{"formula": "cubic double perovskite Sr2CdWO6", "sg": "Fm-3m", "case": "at 2 GPa", "xc": "PBE", "mean electron mass [electron masses]": 2.18}
{"formula": "wurtzite HgSe", "xc": "WC", "volume [Å³ per atom]": 29.4, "measured": "HgSe (F-43m): volume 28.15 Å³/atom (diffraction)"}
{"formula": "NbWTe4", "case": "two-dimensional crystal, under an in-plane biaxial strain of -1.5%", "xc": "BLYP", "work function [eV]": 4.64}
{"formula": "Cd3HgSe2Te2", "sg": "Pmm2", "xc": "Stillinger-Weber (force field)", "bulk modulus [GPa]": 47}